Crystal & Space group & System & Functional & Result & measured \\
\hline
Cd3Pb3Se2Te4 & Cm & - & MACE-MPA-0 (machine-learned potential) & Hill-averaged shear modulus GH 6.64 GPa; E_VRH 17.60 GPa; Poisson's ratio (Voigt–Reuss–Hill average) 0.325; polycrystalline longitudinal sound velocity 2.028 km/s; polycrystalline shear wave velocity 1.033 km/s; Debye temperature ΘD from the average sound velocity 104.2 K & - \\
Rh2ZnCoBi8 & I4/mmm & - & PET-OMat-S (machine-learned potential) & Hill-averaged shear modulus GH 19.47 GPa; E_VRH 53.22 GPa; C11 108.4 GPa; C12 45.31 GPa; C13 44.81 GPa; C33 111.9 GPa & - \\
B5Al3PSb7 & Pmm2 & - & PET-OMAD-S (machine-learned potential) & Hill-averaged shear modulus GH 44.17 GPa; E_VRH 111.9 GPa; Poisson's ratio (Voigt–Reuss–Hill average) 0.267; calculated Vickers hardness (empirical relation) 6.670 GPa; polycrystalline longitudinal sound velocity 5.211 km/s; polycrystalline shear wave velocity 2.938 km/s & - \\
Zr2InB & R-3m & - & MACE-MPA-0 (machine-learned potential) & Hill-averaged shear modulus GH 29.55 GPa; E_VRH 78.10 GPa; C11 125.5 GPa; C12 54.90 GPa; C13 44.97 GPa; C33 117.5 GPa & - \\
Cs2PbCl4 & C2/m & - & PET-OMat-S (machine-learned potential) & Hill-averaged shear modulus GH 6.04 GPa; E_VRH 15.40 GPa; Poisson's ratio (Voigt–Reuss–Hill average) 0.275; polycrystalline longitudinal sound velocity 2.235 km/s; polycrystalline shear wave velocity 1.244 km/s; Debye temperature ΘD from the average sound velocity 123.4 K & - \\
Rb5RhTeO2 & P4/mmm & - & DFT (r2SCAN) & Hill-averaged shear modulus GH 10.53 GPa; E_VRH 27.18 GPa; C11 38.61 GPa; C12 8.19 GPa; C13 13.33 GPa; C33 51.47 GPa & - \\
Be4FeGe & F-43m & on the lattice of Be4FeSi & DFT (r2SCAN) & Hill-averaged shear modulus GH 142.2 GPa; E_VRH 348.0 GPa; C11 452.4 GPa; C12 88.70 GPa; C44 120.5 GPa; Poisson's ratio (Voigt–Reuss–Hill average) 0.224 & - \\
Be4ZnSe5 & I-4m2 & - & GFN1-xTB (tight binding) & Hill-averaged shear modulus GH 51.99 GPa; E_VRH 127.3 GPa; C11 160.5 GPa; C12 18.98 GPa; C13 51.78 GPa; C33 128.1 GPa & - \\
Mg2AgO6I & R3 & R3 order with 88% unlike pairs & SevenNet-0 (machine-learned potential) & Hill-averaged shear modulus GH 34.41 GPa; E_VRH 92.66 GPa; C11 193.3 GPa; C12 91.35 GPa; C13 54.92 GPa; C33 140.2 GPa & - \\
Mo3Rh & Pm-3n & - & PET-OMAD-S (machine-learned potential) & Hill-averaged shear modulus GH 90.02 GPa; E_VRH 242.3 GPa; C11 450.6 GPa; C12 167.3 GPa; C44 65.90 GPa; Poisson's ratio (Voigt–Reuss–Hill average) 0.346 & - \\
TaCoNiGa & P-42m & - & PET-OMat-S (machine-learned potential) & Hill-averaged shear modulus GH 43.47 GPa; E_VRH 121.5 GPa; highest zone-center phonon frequency of the computed cell 230.8 cm⁻¹; energy relative to the ordered F-43m structure -11.00 meV/atom; Poisson's ratio (Voigt–Reuss–Hill average) 0.398; polycrystalline longitudinal sound velocity 4.707 km/s & - \\
niobium phosphide (NbP) & I41md & - & SevenNet-l3i5 (machine-learned potential) & Hill-averaged shear modulus GH 100.5 GPa; E_VRH 257.0 GPa; C11 325.9 GPa; C12 173.2 GPa; C13 128.8 GPa; C33 253.0 GPa & C11 = 350 GPa (tetragonal non-centrosymmetric, single crystal, 77 K, ultrasound pulse-echo), C33 = 280 GPa (tetragonal, 1.8 K, ultrasound pulse-echo with density) \\
LiAgScAlSe4 & Ama2 & - & PET-MAD-S 1.6 (machine-learned potential) & Hill-averaged shear modulus GH 11.53 GPa; E_VRH 31.47 GPa; highest zone-center phonon frequency of the computed cell 393.7 cm⁻¹; energy relative to the ordered I-4 structure 75.63 meV/atom; Poisson's ratio (Voigt–Reuss–Hill average) 0.365; polycrystalline longitudinal sound velocity 3.649 km/s & - \\
Y3Co2In4 & P-6 & - & PET-OMat-S (machine-learned potential) & Hill-averaged shear modulus GH 36.26 GPa; E_VRH 93.16 GPa; C11 114.2 GPa; C12 45.19 GPa; C13 59.32 GPa; C33 93.53 GPa & - \\
Pt6In8Si & R-3 & - & PET-MAD-S 1.6 (machine-learned potential) & Hill-averaged shear modulus GH 40.46 GPa; E_VRH 108.5 GPa; C11 163.7 GPa; C12 90.06 GPa; C13 88.25 GPa; C33 158.3 GPa & - \\
ScPd6Sn2 & P-62m & - & PET-MAD-S 1.6 (machine-learned potential) & Hill-averaged shear modulus GH 38.12 GPa; E_VRH 103.7 GPa; C11 194.7 GPa; C12 115.3 GPa; C13 99.19 GPa; C33 130.7 GPa & - \\